* intermetallic Y3NiSn5 [No. 189]: SG4 computed band gap 0.00 eV
* vanadium tin oxide (V2SnO6) [No. 162], (11-20) surface, film 4.9 angstroms in thickness: HSE06 computed band gap 2.41 eV
* intermetallic MgZrPt2 [No. 63]: PBEsol computed band gap 0.00 eV
* Ca1 O5 Se2(001) slab [No. 15], film 8.0 angstroms in thickness: HSE06 computed band gap 5.19 eV
* CuIn [I4/m], (100) surface, 14.1 Å film: HSE06 computed band gap 0.00 eV
* intermetallic MgFe2(10-10) slab [No. 194], film 8.3 angstroms in thickness: HSE06 computed band gap 0.00 eV
* C2 Mn1 O6 [No. 148], nanosheet, layer number N = 1: HISS computed band gap 3.91 eV
* Ca2Au3Zn6 [P-62m], (10-10) surface, 19.8 Å film: r2SCAN computed band gap 0.00 eV
* Ge1 S1 [No. 156], nanosheet, layer count 5: HSE06 computed band gap 0.00 eV; vs expt.: Ge1 S1 (Pnma): band gap 1.6 eV (nanostructure, 60 layers, absorption edge)
* intermetallic Fe2ZnAl(100) slab [No. 119], film 5.4 angstroms in thickness: HSE06 computed band gap 0.00 eV
* Ga4AlP5 [R3m], (11-20) surface, 7.7 Å film: AM05 computed band gap 1.25 eV
* Nb2Rh [I4/mcm], (101) surface, 10.0 Å film: HISS computed band gap 0.00 eV
* intermetallic Ta2WCu, thin film exposing the (110) face, ≈9 Å thick, Cu → Pt substitution at the outermost Cu sites: r2SCAN computed band gap 0.00 eV
* Zr3TaSe7Te [Cm], sheet, 1 layer: LDA computed band gap 0.00 eV
* lithium thallium manganese bromide (Li2TlMnBr6) [No. 2]: PBEsol+DMFT computed band gap 0.49 eV
* barium magnesium fluoride (BaMgF4) [No. 63]: HSE06 computed band gap 9.21 eV; vs expt.: BaMgF4 (Cmc21): optical gap 9.5 eV (absorption onset from transmission and excitation spectra)